Calculated properties

Crystal & Space group & Case & Functional & Cell volume per atom [Å³/atom] & experiment \\
\hline
Sc2As & P4/nmm & - & PET-MAD-S 1.6 (machine-learned potential) & 20.0 & - \\
LiFeF$_{4}$ & Cmmm, no. 65 & - & HSE & 11.1 & - \\
NaInSe$_{2}$ & P$\bar{3}$m1, no. 164 & -2% biaxial strain parallel to (0001) & GGA-PBEsol & 23.2 & unstrained NaInSe2 (R-3m): volume 23.79 Å³/atom (diffraction) \\
gray arsenic & - & -2% [11$\bar{2}$0] uniaxial strain & HSE06+D3(BJ) & 20.0 & unstrained As (R-3m): volume 21.30 Å³/atom (4 K, diffraction) \\